Calculated properties

Calculations on ordered Sn₀.₅Ge₀.₅Pb₄ (space group #44) with PET-OMat-S (machine-learned potential) (remark: without LO-TO splitting) yield a highest optical phonon frequency at Γ of 153 cm^-1.
Calculations on SnCdSSe (space group #10) with MACE-MPA-0 (machine-learned potential) (remark: without LO-TO splitting) yield a highest optical phonon frequency at Γ of 189 cm^-1.
With PET-MAD-S 1.6 (machine-learned potential), we obtain for Zr₂Au₄Zn₃ (space group #12) (remark: without LO-TO splitting) a highest optical phonon frequency at Γ of 244 cm^-1.
Calculations on SnPb₃O₆ (space group #146) with rev-vdW-DF2 (remark: without LO-TO splitting) yield a highest optical phonon frequency at Γ of 558 cm^-1.
With PET-OMat-S (machine-learned potential), we obtain for Cd₃Sn₂SeTe₄ (space group #160) (remark: without LO-TO splitting) a highest optical phonon frequency at Γ of 133 cm^-1.
Calculations on MoPd₅Si₄ (space group #123) with r2SCAN (remark: without LO-TO splitting) yield a highest optical phonon frequency at Γ of 303 cm^-1.
Calculations on ordered Cd₀.₆Zn₀.₄Se₀.₆Te₀.₄ (space group #8) with Stillinger-Weber (force field) (remark: without LO-TO splitting) yield a highest optical phonon frequency at Γ of 306 cm^-1.
With MACE-MPA-0 (machine-learned potential), we obtain for LaRu₃Ni₂ (space group #191) (remark: without LO-TO splitting) a highest optical phonon frequency at Γ of 230 cm^-1.
With rev-vdW-DF2, we obtain for MgIn2S4 (space group R-3m) (remark: without LO-TO splitting) a highest optical phonon frequency at Γ of 390 cm^-1.
Calculations on Fe₃CoNi₂ (space group #12) with SevenNet-0 (machine-learned potential) (remark: without LO-TO splitting) yield a highest optical phonon frequency at Γ of 267 cm^-1.
Calculations on Al₃HfRh₈ (space group #156) with MACE-MPA-0 (machine-learned potential) (remark: without LO-TO splitting) yield a highest optical phonon frequency at Γ of 344 cm^-1.
With rVV10, we obtain for C₈H₁₀ (space group #61) (-4.5% equibiaxial strain in (100), other strain components zero) (remark: without LO-TO splitting) a highest optical phonon frequency at Γ of 3341 cm^-1.
Calculations on UAsTe (space group P4/nmm) (+4.5% biaxial strain in the (001) plane) with MACE-MPA-0 (machine-learned potential) (remark: without LO-TO splitting) yield a highest optical phonon frequency at Γ of 150 cm^-1.
With PET-OMat-S (machine-learned potential), we obtain for Mg₄Hg₂S₅Se (space group #156) (remark: without LO-TO splitting) a highest optical phonon frequency at Γ of 368 cm^-1.
Calculations on Pd5AuBi (space group P4/mmm) with PET-MAD-S 1.6 (machine-learned potential) (remark: without LO-TO splitting) yield a highest optical phonon frequency at Γ of 184 cm^-1.
With PET-MAD-S 1.6 (machine-learned potential), we obtain for HgPb3S2SeTe (space group I4mm) (remark: without LO-TO splitting) a highest optical phonon frequency at Γ of 237 cm^-1.
Calculations on lithium monouranate (space group #65) with revPBE0 (remark: doubtful: it relaxed to a cell whose proportions differ from the given one's by over 8%; without LO-TO splitting) yield a highest optical phonon frequency at Γ of 782 cm^-1.
Calculations on ordered Sr₀.₇₅Ca₀.₂₅NiO₂ (space group #6) with rigid-ion Morse (force field) (remark: without LO-TO splitting) yield a highest optical phonon frequency at Γ of 666 cm^-1.
Calculations on alpha-USrO₄ with r2SCAN (remark: without LO-TO splitting) yield a highest optical phonon frequency at Γ of 688 cm^-1.
With PET-OMAD-S (machine-learned potential), we obtain for Bi₃SbS₃ (space group #11) (remark: without LO-TO splitting) a highest optical phonon frequency at Γ of 278 cm^-1.
Calculations on NiPtPd₄Au₂ (space group #139) with PET-OMat-S (machine-learned potential) (remark: without LO-TO splitting) yield a highest optical phonon frequency at Γ of 197 cm^-1.
With PBEsol, we obtain for PdNi₂In (space group #123) (remark: without LO-TO splitting) a highest optical phonon frequency at Γ of 242 cm^-1.
Calculations on ordered Ba₀.₅Ca₀.₅F (space group #166) with PET-MAD-S 1.6 (machine-learned potential) (remark: without LO-TO splitting) yield a highest optical phonon frequency at Γ of 307 cm^-1.
With PET-OMat-S (machine-learned potential), we obtain for MgRh₂S₄ (space group #227) (remark: without LO-TO splitting) a highest optical phonon frequency at Γ of 382 cm^-1.
Calculations on Ba₂CoZnN (space group #123) with HSE06 (remark: without LO-TO splitting) yield a highest optical phonon frequency at Γ of 754 cm^-1.
Calculations on C₈H₆F₃NO (space group #2) (1.5 GPa) with HSE06+D3(BJ) (remark: without LO-TO splitting) yield a highest optical phonon frequency at Γ of 3502 cm^-1.
Calculations on C34H28N4 (space group C2/m) (at 6 GPa) with HSE06+D3(BJ) (remark: without LO-TO splitting) yield a highest optical phonon frequency at Γ of 3324 cm^-1.
With PBEsol, we obtain for gamma-magnesium orthogermanate (remark: without LO-TO splitting) a highest optical phonon frequency at Γ of 744 cm^-1. In experiments on it, the highest zone-centre phonon is 777 cm⁻¹ (powder, Raman).
With vdW-DF-cx, we obtain for Au₃PS₄ (space group #215) (remark: without LO-TO splitting) a highest optical phonon frequency at Γ of 405 cm^-1.
With PET-OMAD-S+D3(BJ) (machine-learned potential), we obtain for Sr2GaP2O8F2 (space group P21/c) (remark: without LO-TO splitting) a highest optical phonon frequency at Γ of 1048 cm^-1.
With SevenNet-l3i5 (machine-learned potential), we obtain for Mn3CoPtNi (space group P4mm) (remark: without LO-TO splitting) a highest optical phonon frequency at Γ of 283 cm^-1.
With PET-OMAD-S (machine-learned potential), we obtain for ordered ScNb₃As₀.₅P₁.₅ (space group #38) (remark: without LO-TO splitting) a highest optical phonon frequency at Γ of 381 cm^-1.